Q: What does DFT (r2SCAN) give for a (311)-oriented Dy2Rh6B surface in Fm-3m?
A: The surface energy is 2.28 J/m².

Q: What does r2SCAN+rVV10 give for Y10S19 in P4_2/n?
A: The shear modulus is 52 GPa and the Young's modulus is 132 GPa.

Q: What does DFT (r2SCAN) give for Th3Au4Si4 in Immm?
A: The density is 11.60 g/cm³, the energy above competing phases is -27 meV/atom, the cohesive energy is 5.30 eV/atom and the states at Fermi level is 0.34 per eV per atom.

Q: What does DFT (r2SCAN) give for a Cl interstitial in HfNb3C4 in Pm-3m?
A: The change of the cell's net moment with one Cl atom added is 0.00 μB.

Task: estimate the DFT (r2SCAN) result for a Ne interstitial in L12 Ni3Ge in Pm-3m.
Answer: volume that one added Ne atom takes up 21.3 Å³ and change of the cell's net moment with one Ne atom added 0.19 μB

Task: estimate the r2SCANh result for Y16Zn7CrS32 in P-43m.
Answer: density 3.70 g/cm³ and energy above competing phases 65 meV/atom

Task: estimate the DFT (r2SCAN) result for PdF3 in P321.
Answer: energy of formation -1.41 eV per atom
As measured, PdF3 (R-3) has a formation enthalpy of -482 kJ/mol.

Task: estimate the r2SCAN+rVV10 result for HgSnSbP in Cc.
Answer: energy of formation 0.03 eV per atom

Task: estimate the r2SCAN+D4 result for TiGeTe4 in P2/m.
Answer: density 6.10 g/cm³, energy above competing phases 82 meV/atom and states at Fermi level 0.50 per eV per atom

Task: estimate the r2SCAN+rVV10 result for a neutral S vacancy in BiSbS3 in Pnma (S-rich).
Answer: defect formation energy 1.85 eV

Task: estimate the DFT (r2SCAN) result for a (114)-oriented Ni3Pt4Al surface in I4/mmm.
Answer: adsorption energy of H2O by r2SCAN -0.62 eV, adsorption energy of NH3 by r2SCAN -1.02 eV and adsorption energy of H2O less that of NH3 by r2SCAN 0.405 eV

Q: What does DFT (r2SCAN) give for chalcopyrite MgSiP2 in I-42d?
A: The electronic permittivity by r2SCAN is 7.71.
In experiments on it, the electronic permittivity is 7.423 (single crystal, in the basal plane, ellipsometry).

Q: What does HSEsol give for Ca5Pb2SnBr16 in Cm?
A: The static permittivity is 9.0.

Q: What does r2SCAN+D3 give for the (110) surface of AsTeSe4 in C2/m?
A: The surface energy is 0.25 J/m².

Task: estimate the r2SCAN+rVV10 result for KTeF5 in Pbcm.
Answer: shear modulus 11 GPa and Young's modulus 28 GPa

Q: What does DFT (r2SCAN) give for BaSrCaWO6 in Pc?
A: The volume is 14.4 Å³ per atom.

Q: What does DFT (r2SCAN) give for PtBe4Al in F-43m?
A: The shear modulus is 141 GPa and the Young's modulus is 330 GPa.

Task: estimate the DFT (r2SCAN) result for G-Ce2Si2O7.
Answer: energy of formation -3.44 eV per atom

Task: estimate the RPBE result for a (112)-oriented CaPdIn5 surface in P4/mmm (remark: relaxed again to a volume 8% larger than its try's).
Answer: adsorption energy of H by RPBE 0.23 eV

Task: estimate the r2SCAN+rVV10 result for Y5GeTe4 in I4/m.
Answer: density 6.03 g/cm³, energy above competing phases 13 meV/atom, cohesive energy 5.12 eV/atom and states at Fermi level 0.46 per eV per atom

Q: What does DFT (r2SCAN) give for the (100) surface of Ba3Ge5 in Cmcm?
A: The work function is 2.18 eV.

Task: estimate the DFT (r2SCAN) result for Pt31HfS32 in Imm2.
Answer: shear modulus 31 GPa and Young's modulus 87 GPa

Task: estimate the DFT (r2SCAN) result for NaTaO3 in Pnma.
Answer: shear modulus 61 GPa and Young's modulus 149 GPa

Q: What does DFT (r2SCAN) give for Co2MnGa in P4/mmm?
A: The bulk modulus is 167 GPa.

Task: estimate the r2SCAN+U result for beta-FeMoO4 in C2/m.
Answer: volume 13.8 Å³ per atom

Q: What does the study of doping limits (r2SCAN, against HSE06's band edges) give for MgIn14SnO24 in P-1?
A: The p-type doping limit above the valence-band top is 2.40 eV and the n-type doping limit below the conduction-band bottom is -0.76 eV.

Task: estimate the r2SCAN+rVV10 result for La4InTe3 in I4/mmm.
Answer: elongation of the equilibrium shape 1.03, flatness of the equilibrium shape 1, mean surface energy of the equilibrium shape 0.67 J/m² and formation energy of a 5 nm particle -1.347 eV per atom

Q: What does r2SCAN+rVV10 give for the (110) surface of HgIn4Te3 in P-43m?
A: The surface energy is 0.32 J/m².

Task: estimate the hybrid DFT (HSE06) result for Mg2ScSbO6 in R3.
Answer: theoretical least direct gap 5.79 eV and theoretical band gap with spin-orbit coupling 5.71 eV

Task: estimate the RPBE result for a (0001)-oriented Cs3Ag3Bi2 surface in R-3m (remark: relaxed again to a volume 14% larger than its try's).
Answer: adsorption energy of H by RPBE 1.008 eV, adsorption energy of CO by RPBE -0.13 eV and adsorption energy of H less that of CO by RPBE 1.14 eV

Q: What does an optimally tuned hybrid (PBE-based) give for Ag2O3 in Fdd2?
A: The tuned share of exact exchange at short range is 10.8 % and the spread of the Wannier function that it's tuned on is 1.00 Å².

Q: What does r2SCAN+D4 give for IO3 in P-1?
A: The density is 5.36 g/cm³ and the energy above competing phases is 116 meV/atom.